At the rev-vdW-DF2 level, Au5Sb2 (space group #166) shows a V/N of 21.8 Å³ per atom.

At the DFT-r2SCAN level, InAuGeTe4 (space group #82) shows a V/N of 32.6 Å³ per atom.

According to DFT-r2SCAN, Mo2WSnO8 (space group #12) has a V/N of 11.3 Å³ per atom.

According to HSEsol, Be2PH (space group Cmcm) has a V/N of 11.9 Å³ per atom.

At the DFT-r2SCAN level, AlV3Zr2 (space group #194) shows a V/N of 17.5 Å³ per atom.

At the DFT-r2SCAN level, Zn2Mo (space group #194) shows a V/N of 13.7 Å³ per atom.

At the DFT-r2SCAN level, α-Mg3Bi2 (space group P-3m1) shows a V/N of 27.9 Å³ per atom.

At the DFT-r2SCAN level, Mo2B (dimolybdenum boride) (space group #87) shows a V/N of 12.2 Å³ per atom. Measurements on Mo2B (I4/mcm) find a volume of 12.15 Å³/atom (diffraction).

According to DFT-r2SCAN, Sc4Zr2Si6O19N2 (space group C2/m) has a V/N of 11.7 Å³ per atom.

According to DFT-r2SCAN, MoB4 (space group P63/mmc) has a V/N of 8.2 Å³ per atom.

According to DFT-r2SCAN, Pt3Ir2P10 (space group #7) has a V/N of 15.5 Å³ per atom.

At the DFT-r2SCAN level, K3TeSeSBr (space group #6) shows a V/N of 34.5 Å³ per atom.

At the DFT-r2SCAN level, ReWCaKO8 (space group #13) shows a V/N of 14.5 Å³ per atom.

At the DFT-r2SCAN level, ZnLiGe (space group #187) shows a V/N of 16.1 Å³ per atom. In experiments on it, the volume is 16.49 Å³/atom (diffraction).

According to DFT-r2SCAN, BeZrSi (space group #194) has a V/N of 14.5 Å³ per atom.

According to r2SCAN+rVV10, BeZn3HgSe5 (space group #1) has a V/N of 22.5 Å³ per atom.

At the r2SCAN+rVV10 level, Pb2Li2Te3 (space group #166) shows a V/N of 29.5 Å³ per atom.

At the r2SCAN+U level, CuLaO3 (space group #12) shows a V/N of 14.2 Å³ per atom. Measurements on CuLaO3 (P4/mmm) find a volume of 11.59 Å³/atom (diffraction).

According to r2SCAN+rVV10, Nb3YS6 (space group #182) has a V/N of 20.0 Å³ per atom.

At the DFT-r2SCAN level, InZn2PN4 (space group #31) shows a V/N of 11.5 Å³ per atom.

According to r2SCAN+U, VPbO3 (space group #87) has a V/N of 14.3 Å³ per atom. Measurements on VPbO3 (P4mm) find a volume of 13.49 Å³/atom (293 K, diffraction).

According to MS2, Sn3CrInZn7ON11 (space group #31) has a V/N of 12.8 Å³ per atom.

According to r2SCAN+rVV10, MgCa2Te3 (space group #164) has a V/N of 29.9 Å³ per atom.

At the DFT-r2SCAN level, GaCuSi2As4 (space group #82) shows a V/N of 21.0 Å³ per atom.